{"formula": "L12 Fe3Ge", "measured": "Fe3Ge (P63/mmc): volume 12.21 Å³/atom (diffraction)", "xc": "DFT (PBEsol)", "average volume per atom [Å3/atom]": 12}
{"formula": "tetragonal ZrPd2Si2", "sg": "I4/mmm", "case": "N_i^{0} center, 25-atom host supercell, chemical potentials taken from the elemental phases", "xc": "DFT (PBEsol)", "defect formation enthalpy ΔH_f [eV]": 0.4}